First-principles data

PBEsol predicts that W replacing Nb (WNb) in WC-type niobium mononitride (substituted fraction x = 1/18) has a DOS within ~0.4 eV of EF of 0.100 states/eV per atom.

SevenNet-0 (machine-learned potential) gives Rb3NaLi4O4 (Pm) (remark: doubtful: the cell and its end members may not have kept one structure) an energy relative to the composition-weighted average of RbLiO and NaLiO in their Pnma forms of 29.20 meV per atom.

PBEsol gives Au replacing Ni (AuNi) in hexagonal MnNiGe (dopant: Au, 25%) a DOS within ~0.4 eV of EF of 0.594 states/eV per atom, a near-EF spin polarization of -18.10 %, a M_tot per cell of 12.9 Bohr magnetons and a max. atomic spin moment ms of 3.862 Bohr magnetons.

MEAM (force field) predicts that the (0001) hcp elemental silver surface (P63/mmc) (14.4-Å-thick slab) has a surface energy γ of 0.8 J m-2. In the lab, Ag (Fm-3m) shows a mean surface energy of 1.13 J/m² (solid-vapor interface).

PBEsol predicts that the (11-20) GaAlSb2 surface (R3m) (4.3-Å-thick slab) has an electron affinity of 3.8 eV.

vdW-DF-cx gives a neutral Ir-on-B antisite (IrB) (next to 1 Cu, 4 Ir and 2 Pd) in Ir2PdCuB2 (Cc) (24 atoms/cell) a DOS within ~0.4 eV of EF of 0.473 states/eV per atom.

PBE+D3(BJ) gives Bi5SbSe4Te5 (P3m1) an incompressibility of 39 GPa.

PBE gives K2AgBi (Cmcm) a reciprocal of the direction-averaged inverse hole effective mass of 1.260 m₀, a G_VRH of 8.07 GPa, a Hill Young's modulus EH of 20.67 GPa, a ν (Hill average) of 0.280, a longitudinal acoustic velocity (polycrystalline average) of 2.443 km/s and a polycrystalline shear wave velocity of 1.351 km/s.

PBEsol predicts that CeCu2SiGe (I4mm) has an a-axis lattice constant of 4.068 Å and a lattice parameter c of 9.839 Å.

LDA gives Al2InB3N6 (P31m) an electron effective mass of 0.61 m₀.

PBEsol gives Ti substituting for Lu (site 2 of 2) in Lu2NbVO8 (I-4) (1 in 4) a theoretical largest gap near EF of 2.364 eV and a theoretical electronic gap between occupied and empty levels of 0.000 eV.

PBE+D3(BJ) gives vanadium disulfide (VS2) (P63/mmc) an a-axis lattice constant of 3.136 Å, a lattice parameter c of 11.55 Å, a density of 3.885 g cm⁻³, an avg. NN distance rNN of 2.338 Å and an average interlayer spacing of 5.774 Å.

PBE+D3(BJ) gives 3R-niobium disulphide (R3m) a DOS within ~0.2 eV of EF of 0.860 states/eV per atom and an average Fermi velocity of 2.499 10⁵ m/s.

HSE06@PBE predicts that boron nitride (BN) (P-6m2) has a theoretical band-gap energy of 5.6 eV. Experiment gives it an optical gap of 6.04 eV (deep-UV cryogenic micro-photoluminescence of the exciton).

r²SCAN+rVV10 predicts that Mg replacing Na (MgNa) (6-fold site) in sodium ferrate (Na2FeO4) (Cmcm) (dopant: Mg, 8.33%) has a M_tot per cell of 13 Bohr magnetons and a max. atomic spin moment ms of 1.485 Bohr magnetons.

PBE+D3(BJ) gives Al replacing Si (AlSi) (site 7 of 7) in 21R-silicon carbide (dopant: Al, 4.76%) a theoretical largest gap near EF of 1.691 eV and a theoretical electronic gap between occupied and empty levels of 0.000 eV. Experimentally, undoped SiC (21R, R3m) has a band gap of 2.86 eV (4.2 K, indirect, exciton gap (exciton binding energy not added)).